Computed values

formula & space group & system & functional & volume [Å³ per atom] & lab value \\
\hline
calcium tungsten oxide (Ca$_{3}$WO$_{6}$) & C2/m, No. 12 & - & r²SCAN & 13 & Ca3WO6 (P21/c): volume 12.91 Å³/atom (diffraction) \\
Sn$_{3}$TeS$_{3}$Se$_{2}$ & P3m1, No. 156 & - & optB88-vdW & 27 & - \\
Li2HgSiSe2Te2 & Fmm2 & - & PBEsol & 26 & - \\
MoHf$_{3}$CN$_{3}$ & Amm2, No. 38 & - & MACE-MPA-0 (machine-learned potential) & 12 & - \\
titanium sulfide (Ti$_{2}$S) & P6$_{3}$/mmc, No. 194 & - & HSE06 & 16 & Ti2S (Pnnm): volume 14.72 Å³/atom (diffraction) \\
RbCsHOI & Cm, No. 8 & - & SevenNet-l3i5 (machine-learned potential) & 36 & - \\
C54 Al$_{2}$Ru & - & biaxially strained by -1% in the (100) plane & r2SCAN+SOC & 14 & - \\
potassium tin lead fluoride (K$_{2}$SnPbF$_{6}$) & Pm, No. 6 & - & r²SCAN & 20 & - \\
intermetallic AgNiSn & P4/nmm, No. 129 & - & r²SCAN & 18 & - \\
intermetallic CaPb$_{3}$ & Pm$\bar{3}$m, No. 221 & - & PBEsol & 29 & volume 29.25 Å³/atom (diffraction) \\
cesium tantalum oxide (CsTaO$_{3}$) & Pm$\bar{3}$m, No. 221 & - & PET-OMat-S (machine-learned potential) & 14 & - \\
NbNi4Ga & C2/m & +1% biaxial strain in the (010) plane & r²SCAN & 12 & - \\
intermetallic Pt$_{2}$Au$_{3}$ & R$\bar{3}$m, No. 166 & biaxially strained by +1% in the (0001) plane & PBEsol & 16 & - \\
TiGeO$_{4}$ & Cmmm, No. 65 & ε_[001] = +1.5%, uniaxial & rigid-ion Morse (force field) & 10 & - \\
Al$_{4}$AgZnAu$_{4}$Sr$_{2}$ & C2/m, No. 12 & - & r²SCAN & 21 & - \\
palladium silicide (Pd$_{2}$Si) & Fm$\bar{3}$m, No. 225 & - & HSE06 & 15 & Pd2Si (P-62m): volume 13.94 Å³/atom (diffraction) \\
W & Cccm, No. 66 & - & PET-OMat-S (machine-learned potential) & 17 & W (Im-3m): volume 15.85 Å³/atom (diffraction) \\
intermetallic HfTaGa & Fmmm, No. 69 & - & mBEEF & 18 & - \\
defect chalcopyrite Al$_{2}$CdTe$_{4}$ & I$\bar{4}$, No. 82 & - & vdW-DF3-opt2 & 32 & - \\
lutetium rhodium boride (LuRh$_{3}$B$_{2}$) & P6/mmm, No. 191 & - & MS2 & 13 & - \\
SiN2 & Pa-3 & +0.5% uniaxial strain along [110] & PBEsol & 7 & - \\
AlB$_{2}$N$_{3}$ & Imm2, No. 44 & - & rSCAN & 7 & - \\
CdBr3 & C2 & - & WC & 35 & - \\
MgSrNH & R3m, No. 160 & - & PBEsol+D3(BJ) & 14 & - \\